Calculated properties

With PBE+U, we obtain for scandium bismuth iron oxide (Sc2BiFeO6) in Cm, #8 (remark: doubtful) an electron band mass of 4.40 m_e. Calculations on CsTlCl2 in P-3m1 with PET-MAD-S 1.6 (machine-learned potential) yield a bulk modulus B_0 of 17 GPa. With GLLB-SC, we obtain for trigonal tellurium in P3121, #152 a calculated minimum direct energy gap of 0.393 eV. In experiments on Te (P3121), the band gap is 0.32 eV (300 K, direct). Calculations on NaMnBi in P4/nmm with r²SCAN yield a density ρ of 6.063 g/cm^3, a ⟨d_NN⟩ of 2.998 angstrom, a unit cell dimension a of 4.537 angstrom, a c-axis lattice parameter of 7.635 angstrom and an average nearest-neighbor distance at the 8-coordinate Na site of 3.373 angstrom. As measured, it has a = 4.527, c = 7.672 Å (powder, 16 K, neutron diffraction). With r2SCAN+SOC, we obtain for rock-salt indium(III) antimonide a mean density of states in a window of roughly ±0.2 eV centred on E_F of 0.552 states/eV per atom, an average electron speed at the Fermi level of 9.549 10⁵ m/s, a Voigt–Reuss–Hill shear modulus of 21.62 GPa, a VRH Young's modulus of 57.24 GPa, a C11 of 113.9 GPa and a C12 of 24.36 GPa. In experiments on InSb (F-43m), the shear modulus is 22.1 GPa (isotropic average of measured elastic constants). In experiments on InSb (zincblende, F-43m), the Young's modulus is 61.9 GPa (isotropic polycrystal average). Calculations on manganese rhodium silver oxide (Mn7Rh2AgO12) in C2, #5 with r²SCAN yield a net magnetization of 1.45 μ_B/atom. With PET-MAD-S 1.6 (machine-learned potential), we obtain for NaGaF4 in R-3m an E_form of -2.83 eV/atom. Calculations on vacancy-ordered double perovskite cesium hexachlorostannate(IV) (+2% biaxial strain in the (001) plane) with GGA-PBE yield an elastic strain energy of 0.794 meV atom⁻¹ and an average in-plane stress (tensile positive) of 0.243 GPa. Calculations on Al2CNZr4 in P-3m1, #164 with PET-OMat-S (machine-learned potential) yield a C44 of 86.94 GPa. Calculations on molybdenum rhenium selenide (MoReSe4) in P-6m2, #187 with GGA-PBEsol yield a mean density of states in a window of roughly ±0.2 eV centred on E_F of 0.537 states/eV per atom. Calculations on O3-type sodium thiochromite with GGA-PBEsol (remark: without LO-TO splitting) yield a maximum zone-center phonon frequency (no LO-TO splitting) of 322 cm-1. Calculations on barium strontium tin oxide (BaSr2Sn3O6) in C2, #5 with revPBE yield an E_form of -1.83 eV/atom.